{"compound": "CsNaMoCl6", "space_group": "P312, No. 149", "system": "+2.4% biaxial strain in the (0001) plane", "method": "DFT-HSE06", "calculated band gap [eV]": 1.54}
{"compound": "3R-MoSe2", "space_group": "R3m", "system": "+1.5% uniaxial strain along [11-20]", "method": "GFN1-xTB (tight binding)", "calculated band gap [eV]": 0.93, "measured": "MoSe2 (R3m): optical gap = 1.54 eV (nanostructure, 1 layer, photoluminescence)"}
{"compound": "GaAl5SbAs5", "space_group": "P3m1, No. 156", "method": "TPSSh", "calculated band gap [eV]": 0.89}
{"compound": "Cs2KInBr4", "space_group": "P2/m", "method": "DSH+SOC", "calculated band gap [eV]": 5.08}
{"compound": "MgCdSTe", "space_group": "R3m, No. 160", "system": "+1% biaxial strain in the (0001) plane", "method": "DD-r2SCANH", "calculated band gap [eV]": 2.12}
{"compound": "K2Na2TiTe4", "space_group": "C222, No. 21", "system": "+2% biaxial strain in the (100) plane, other dimensions held", "method": "DFT-HSE06", "calculated band gap [eV]": 2.28}
{"compound": "ZrMoN", "space_group": "P4/nmm", "system": "at 4 GPa", "method": "revTPSS", "calculated band gap [eV]": 0.00}
{"compound": "HfSnPtSe6", "space_group": "R3, No. 146", "system": "at 3 GPa", "method": "HSE06+D3(BJ)", "calculated band gap [eV]": 0.70}
{"compound": "MgSeO4", "space_group": "I-4, No. 82", "system": "+0.75% biaxial strain in the (001) plane", "method": "DFT-r2SCAN", "calculated band gap [eV]": 5.02}
{"compound": "Na2TlInBr4", "space_group": "P2/m", "system": "+1.5% uniaxial strain along [100]", "method": "N12-SX", "calculated band gap [eV]": 3.42}
{"compound": "ordered Cd0.5Zn0.5S", "space_group": "P-4m2, No. 115", "system": "at 1.5 GPa", "method": "PBE0", "calculated band gap [eV]": 3.19}
{"compound": "SnSi5", "space_group": "Imm2, No. 44", "method": "DFT-HSE06", "calculated band gap [eV]": 0.82}
{"compound": "MnZrO3", "space_group": "R-3, No. 148", "method": "DFT-HSE06", "calculated band gap [eV]": 4.67}
{"compound": "SrCu3O4", "space_group": "Cmmm, No. 65", "method": "r2SCAN+D3(BJ)-ATM", "calculated band gap [eV]": 0.47}
{"compound": "NbNi2Si2", "space_group": "I4/mmm, No. 139", "method": "PBEsol+DMFT", "calculated band gap [eV]": 0.00}
{"compound": "TiPd5Zn", "space_group": "P4/mmm, No. 123", "method": "DFT (LDA)", "calculated band gap [eV]": 0.00}
{"compound": "NaO2Cl", "space_group": "C2/c, No. 15", "system": "-0.5% uniaxial strain along [001]", "method": "DFT-HSE06", "calculated band gap [eV]": 4.28}
{"compound": "KLiSn2Br6", "space_group": "R3, No. 146", "method": "DFT-HSE06", "calculated band gap [eV]": 3.18}
{"compound": "GaGeBi", "space_group": "R-3m, No. 166", "method": "PBEsol+D3(BJ)", "calculated band gap [eV]": 0.00}
{"compound": "CdI2-type SiS2", "method": "rev-vdW-DF2", "calculated band gap [eV]": 1.32}
{"compound": "Pb4SSe2Te", "space_group": "R3m, No. 160", "method": "SOGGA11", "calculated band gap [eV]": 0.15}
{"compound": "Al4As3Sb", "space_group": "Pmm2", "system": "at 6 GPa", "method": "PBEsol+D3(BJ)", "calculated band gap [eV]": 0.60}
{"compound": "B4PAs2Sb", "space_group": "R3m", "system": "+1% biaxial strain in the (11-20) plane, other dimensions held", "method": "DFT-PBEsol", "calculated band gap [eV]": 0.39}
{"compound": "Rb2OsO2F4", "space_group": "C2/m, No. 12", "system": "+2.25% shear strain between [010] and [100]", "method": "HISS", "calculated band gap [eV]": 4.19}
{"compound": "Cs2SrSn2Se4", "space_group": "C2/m", "method": "DFT-PBEsol", "calculated band gap [eV]": 0.73}
{"compound": "ScGaAl2N4", "space_group": "P-42m, No. 111", "system": "+1.5% biaxial strain in the (001) plane", "method": "DD-PBE0", "calculated band gap [eV]": 4.31}
{"compound": "BaVZnF6", "space_group": "P312", "method": "DFT-HSE06", "calculated band gap [eV]": 2.76}
{"compound": "CaTlO6I", "space_group": "P312, No. 149", "system": "on the lattice of BaTlO6I", "method": "AK13", "calculated band gap [eV]": 2.43}
{"compound": "MgCu2InGaS5", "space_group": "Cm, No. 8", "method": "DFT-PBEsol", "calculated band gap [eV]": 0.29}
{"compound": "CaAl2O4", "space_group": "P2_1/m, No. 11", "system": "-2.4% uniaxial strain along [100]", "method": "B1WC", "calculated band gap [eV]": 6.56}
{"compound": "Co4SiGe", "space_group": "P4/mmm", "method": "DFT-HSE06", "calculated band gap [eV]": 0.00}
{"compound": "La4Pt2SiGe5", "space_group": "Fmm2, No. 42", "method": "DFT-HSE06", "calculated band gap [eV]": 0.00}